DFT results

Task: estimate the PBE0@PBE result for Zn₃SeTe₂ (I4̄m2, no. 119) (uniaxial strain ∥ [001]: +1.2%).
Answer: calculated minimum vertical band gap 2.647 eV

Q: What does PBEsol give for alpha-potassium acid fluoride (uniaxial strain ∥ [110]: -0.75%)?
A: The calculated minimum vertical band gap is 7.128 eV.

Task: estimate the LDA result for GeBi₄Te₇ (P3̄m1, no. 164) (biaxial ε∥ = +3%, (0001) plane).
Answer: calculated minimum vertical band gap 0.225 eV
In the lab, unstrained GeBi4Te7 (P-3m1) shows a band gap of 0.22 eV (0 K, intrinsic conductivity against temperature).

Q: What does HSEsol give for MgPb₂SeTe₂ (P3̄m1, no. 164)?
A: The calculated minimum vertical band gap is 1.158 eV.

Task: estimate the PBEsol result for delafossite AgLuO₂ (R3̄m, no. 166).
Answer: calculated minimum vertical band gap 2.974 eV

Task: estimate the PBEsol result for cubic trihafnium tetranitride.
Answer: calculated minimum vertical band gap 1.054 eV
Experiment gives Hf3N4 (I-43d) a band gap of 1.8 eV (cubic (c-Hf3N4)).

Q: What does PBEsol give for a 2D sheet of Sn₃Ge₅S₄Se₄ (+1% in-plane biaxial strain)?
A: The calculated minimum vertical band gap is 0.894 eV.

Task: estimate the WC result for Ge₃N₄ (trigermanium tetranitride) (Fd3̄m, no. 227) (at the lattice parameters of Si₃N₄).
Answer: calculated minimum vertical band gap 2.742 eV

Q: What does B3LYP give for rocksalt scandium(III) nitride (Fm3̄m, no. 225) (biaxial ε∥ = +3%, (001) plane)?
A: The calculated minimum vertical band gap is 2.447 eV.
Experiment gives unstrained ScN (rock-salt, Fm-3m) a smallest direct gap of 2.1 eV.

Task: estimate the PBEsol result for Al₄Ga₃InN₈ (Cm, no. 8) (uniaxial strain ∥ [001]: +0.5%).
Answer: calculated minimum vertical band gap 2.035 eV

Task: estimate the GW (G₀W₀@PBEsol) result for InGaN2 (R3m) (-3.6% biaxial strain in the (0001) plane, other dimensions held).
Answer: calculated minimum vertical band gap 0.860 eV
Measurements on In0.5Ga0.5N (alloy, wurtzite, P63mc) find a band gap of 1.75 eV (film, 295 K, optical absorption).

Q: What does PBE give for a 2D sheet of Sc₂Bi₂Se₃TeS₂?
A: The calculated minimum vertical band gap is 1.329 eV.

Q: What does GW (G₀W₀@PBEsol) give for LaYO₃ (lanthanum yttriate) (P3̄m1, no. 164)?
A: The calculated minimum vertical band gap is 5.459 eV.

Task: estimate the PBEsol+SOC result for Ge₂SeTe (Cm, no. 8).
Answer: calculated minimum vertical band gap 0.611 eV

Task: estimate the HSE06@PBE result for Bi₄Mg₄SrBa (P3̄m1, no. 164).
Answer: calculated minimum vertical band gap 1.002 eV

Task: estimate the PBE+SOC result for a sheet of SbNbC2 (-2.4% uniaxial strain in its plane, at right angles to a shortest lattice vector).
Answer: calculated minimum vertical band gap 1.475 eV